Compound & Space group & Case & experiment & Theory & Remark & Result \\
\hline
NiSb2 & Pnnm & -0.8% biaxial strain in the (010) plane & - & PET-MAD-S 1.6 (machine-learned potential) & without LO-TO splitting & highest optical phonon frequency at Γ 240 cm-1 \\
hexagonal MoMnN$_2$ & P-6m2, no. 187 & +2% (11-20) biaxial strain, out-of-plane dimension fixed & - & SevenNet-l3i5 (machine-learned potential) & - & elastic strain energy 14.83 meV per atom; direction-averaged in-plane stress σ$_{ip}$ (positive for tension) 11.47 GPa \\
orthorhombic HgCdPCl & Pmm2, no. 25 & ε$_{biax}$ = +1.2% in the (010) plane & - & HSE06@PBE & - & calculated energy gap 1.66 eV \\
monoclinic GeC$_3$O$_8$ & C2, no. 5 & +3% strain applied along the [100] axis & - & r²SCAN & - & mean atomic volume 9.0 Å³ per atom \\
VSn2PtS8 & - & sheet, +1.6% biaxial strain in its plane & - & GGA-PBE & - & WF 5.99 eV \\
delta-TaN & Fm-3m & - & TaN (P6/mmm): volume 11.31 Å³/atom (diffraction) & GGA-PBEsol & - & mean atomic volume 10.5 Å³ per atom \\
trigonal ZnCaMgO$_3$ & P3m1, no. 156 & - & - & GGA-PBE & doubtful & orientationally averaged effective hole mass (harmonic average) 1.004 m_0 \\
rhombohedral Fe$_6$LiGe$_4$ & R-3m, no. 166 & ε$_{biax}$ = +0.75% in the (0001) plane & - & PET-OMat-S (machine-learned potential) & - & elastic strain energy 1.303 meV per atom; direction-averaged in-plane stress σ$_{ip}$ (positive for tension) 2.121 GPa \\
tetragonal Sn$_2$LaNaO$_6$ & I-42m, no. 121 & ε$_{biax}$ = -1% in the (110) plane & - & GGA-PBEsol & - & strain perpendicular to the (110) plane 0.740 % \\
orthorhombic NbHf$_3$O$_8$ & Amm2, no. 38 & - & - & MACE-MPA-0 (machine-learned potential) & without LO-TO splitting & highest optical phonon frequency at Γ 673 cm-1 \\
monoclinic PtTaS$_4$ & P2/m, no. 10 & - & - & optB86b-vdW & - & calculated energy gap 0.00 eV \\
monoclinic TiZrLaKO$_6$ & P2/m, no. 10 & - & - & HSE & - & calculated E$_g$^dir 3.967 eV \\
WSe2 & - & sheet & - & r²SCAN & - & calculated E$_g$^dir 1.648 eV \\
InGaSeTe & R3m & +2.4% biaxial strain in the (0001) plane & - & PBE+D3(BJ) & without LO-TO splitting & highest optical phonon frequency at Γ 242 cm-1 \\
trigonal ZrHf$_2$O$_6$ & P-3m1, no. 164 & - & - & r²SCAN & - & average electron effective mass 1.12 m_0 \\
rhombohedral BiCuSeTe & R3m, no. 160 & - & - & GGA-PBEsol & doubtful: the gap is so narrow that the bands may be inverted & average electron effective mass 0.37 m_0 \\
monoclinic CrTi$_2$N$_3$ & C2/m, no. 12 & +1.5% shear, axes [010] and [001] & - & GGA-PBEsol & - & magnetic moment 0.21 Bohr magnetons per atom \\
tetragonal Pd$_2$SrAs$_2$ & I4/mmm, no. 139 & - & - & WC & - & N(E) within ~0.2 eV of E$_F$ 0.406 states/eV per atom \\
trigonal Zn$_7$MgO$_8$ & P3m1, no. 156 & - & - & LDA & doubtful: it includes the strain energy of another functional's geometry & E$_f$ -1.81 eV atom⁻¹ \\
monoclinic NiPt$_2$CoSi$_4$ & Pm, no. 6 & - & - & GGA-PBEsol & - & N(E) within ~0.2 eV of E$_F$ 0.289 states/eV per atom \\
WTiO4 & Cmmm & +1.2% shear strain between [100] and [010] & - & GGA-PBE & - & N(E) within ~0.2 eV of E$_F$ 0.628 states/eV per atom; elastic strain energy 0.242 meV per atom; tangential stress 0.589 GPa \\
LaAgOS & P4/nmm & - & volume 18.74 Å³/atom (diffraction) & PBE+D3(BJ) & - & mean atomic volume 18.4 Å³ per atom \\
Zn2AsBr & No. 3 & -0.8% (001) biaxial strain & - & PBE+D3(BJ) & - & distance from arsenic to the furthest atom in its first coordination sphere 2.529 Å; strain perpendicular to the (001) plane 0.511 % \\
spinel Rh$_2$MnO$_4$ & - & ε$_{biax}$ = -2.4% in the (001) plane & - & GGA-PBEsol & doubtful & elastic strain energy 8.592 meV per atom \\
HfZrSi4 & F222 & - & - & RPBE & - & N(E) within ~0.2 eV of E$_F$ 0.318 states/eV per atom \\
tetragonal WTiTaC$_3$ & I4mm, no. 107 & - & - & PET-OMat-S (machine-learned potential) & without LO-TO splitting & highest optical phonon frequency at Γ 690 cm-1 \\
trigonal SnSi$_2$C$_3$ & P3m1, no. 156 & ε$_{biax}$ = -2% in the (0001) plane & - & revTPSS & - & mean atomic volume 12.1 Å³ per atom \\
trigonal Ge$_2$Ga$_2$O$_5$ & P-3m1, no. 164 & - & - & rev-vdW-DF2 & - & average electron effective mass 0.97 m_0 \\
trigonal AlBN$_2$ & P3m1, no. 156 & ε$_{biax}$ = -1.5% in the (0001) plane & - & GGA-PBEsol & - & elastic strain energy 6.740 meV per atom; direction-averaged in-plane stress σ$_{ip}$ (positive for tension) -8.899 GPa \\
monoclinic SnGeGaSb$_3$Te$_8$ & Pm, no. 6 & +1.2% strain applied along the [010] axis & - & PBE+D3(BJ) & - & distance from tin to the furthest atom in its first coordination sphere 3.047 Å; average transverse strain -0.419 % \\
hexagonal Sn$_6$Mn$_6$Hf & P6/mmm, no. 191 & ε$_{biax}$ = -0.75% in the (0001) plane & unstrained Sn6Mn6Hf (P6/mmm): ordered moment 2.18 μB (powder, for Mn, 2 K, neutron diffraction) & WC & - & N(E) within ~0.4 eV of E$_F$ 0.541 states/eV per atom; spin polarization around the Fermi energy -2.72 %; maximum spin magnetic moment on a single atom 2.336 μ_B \\
rhombohedral TiZrCo$_2$O$_6$ & R3, no. 146 & - & - & GGA-PBE & - & magnetic moment 0.60 Bohr magnetons per atom \\